Computed values

crystal & symmetry & system & method & remark & result & measured \\
\hline
cubic GaAu2Zr & Fm-3m & - & DFT-HSE06 & - & bulk modulus 141 GPa & - \\
rhombohedral RuVF6 & R-3 & - & DFT-PBEsol & - & lowest zone-center optical phonon frequency (negative if imaginary) 128.5 1/cm & - \\
orthorhombic ZrLi2O3 & Cmmm & - & WC & - & V/N 10.7 A^3/atom & - \\
SiGe3Cl8 & Pm & - & rVV10 & doubtful & me* 0.29 m_e & - \\
rhombohedral HgGeSb2 & R-3m & with the lattice vectors of InGeSb2 & DFT-PBEsol & - & density of states N(E) averaged over approximately EF ± 0.2 eV 0.521 states/eV per atom; Fermi-surface average of vF 9.799 10⁵ m/s & - \\
triclinic PdO2F2 & P-1 & - & rVV10 & - & formation enthalpy -0.89 eV/atom & - \\
rhombohedral MnCr3Ta2 & R-3m & with the lattice vectors of Ta2V3Mn & DFT-HSE06 & - & density of states N(E) averaged over approximately EF ± 0.2 eV 0.918 states/eV per atom & - \\
cubic Sr3BaO4 & Pm-3m & - & SevenNet-0 (machine-learned potential) & - & formation enthalpy -2.67 eV/atom & - \\
monoclinic LuO2 & C2/m & - & PBEsol0+SOC & - & calculated energy gap 6.56 eV & - \\
orthorhombic PdTi3 & Cmcm & - & optPBE-vdW & - & formation enthalpy -0.28 eV/atom & - \\
tetragonal Mn4Ce4Si3Ge & I4mm & - & DFT-HSE06 & - & calculated energy gap 0.00 eV & - \\
trigonal GaIn2ScN4 & P3m1 & - & LAK & - & calculated energy gap 1.41 eV & - \\
monoclinic Sn3As2P & C2/m & - & DFT-HSE06 & doubtful: it includes the strain energy of another functional's geometry & alloy formation enthalpy from the C2/m parent compounds SnP and SnAs 1.159 meV per atom & - \\
tetragonal SrHfO3 & I4/mcm & +1% biaxial strain in the (001) plane & DFT-r2SCAN & - & ε(0) 44.2 & unstrained SrHfO3 (Pnma): static permittivity 19 (approximate value) \\
BaMg3SnN4 & Cm & - & DFT-PBEsol & - & me* 0.21 m_e & - \\
S & Cmcm & - & TPSSh & - & calculated energy gap 1.99 eV & S (orthorhombic, Fddd): band gap 2.6 eV \\
AsSeI & P21/m & - & rVV10 & without LO-TO splitting & highest-frequency Γ mode without LO–TO splitting 225 1/cm & - \\
B2 InPd & - & - & MS1 & - & density of states N(E) averaged over approximately EF ± 0.4 eV 0.323 states/eV per atom & - \\
rhombohedral LaFClI & R3m & (0001) biaxial strain, ε = -1.5% & r2SCAN+D3(BJ) & - & lowest zone-center optical phonon frequency (negative if imaginary) 81.09 1/cm & - \\
tetragonal Bi2MgSrCs2 & P-4m2 & - & SevenNet-l3i5 (machine-learned potential) & - & formation enthalpy -0.58 eV/atom & - \\
tetragonal GaLa2Te & P4/mmm & - & DFT-PBEsol & - & formation enthalpy -1.00 eV/atom & - \\
monoclinic In3AlSe8 & Cm & - & rVV10 & - & largest normal-mode wavenumber at the simulation cell's Brillouin-zone center 287.5 1/cm & - \\
triclinic GaAlBaO4 & P1 & - & DFT-HSE06 & - & bulk modulus 82 GPa & - \\
hexagonal NiSrO3 & P63mc & - & DFT-r2SCAN & - & reciprocal of the direction-averaged inverse hole effective mass 4.048 m_e & - \\
Ga4AlSb5 & R3m & - & DFT-r2SCAN & - & lowest zone-center optical phonon frequency (negative if imaginary) 34.72 1/cm; average lattice thermal conductivity at room temperature 31.76 W/(m·K); lattice thermal conductivity κ⊥ (normal to c) at room temperature 34.18 W/(m·K); κL,c(300 K) 26.93 W/(m·K); κl,avg (300 K, no isotope scattering) 32.44 W/(m·K) & - \\
tetragonal B5N4Sb & I-4 & - & PET-OMAD-S (machine-learned potential) & - & formation enthalpy -0.23 eV/atom & - \\
orthorhombic ZrHfB4 & Pmmm & superlattice, 1/1 stacking & BEEF-vdW & - & calculated energy gap 0.00 eV & - \\
cubic ZnRh2Cd & Fm-3m & - & DFT (LDA) & - & formation enthalpy -0.16 eV/atom & - \\
trigonal SnHfSe2Te2 & P-3m1 & -1.2% [0001] uniaxial strain & rVV10 & without LO-TO splitting & highest-frequency Γ mode without LO–TO splitting 222 1/cm & - \\
MgTiO3 & Pm-3m & - & DFT-r2SCAN & - & V/N 11.0 A^3/atom & MgTiO3 (R-3): volume 10.26 Å³/atom (diffraction) \\
trigonal PbRaSeO6 & P312 & with the lattice vectors of RaPbTeO6 & DFT-r2SCAN & - & mean nearest-neighbour (NN) spacing 1.993 Å; mean Se-site bond distance (CN = 6) 1.839 Å & - \\
Cd6ZnTe7 & R3m & - & DFT-PBEsol & - & V/N 33.3 A^3/atom & - \\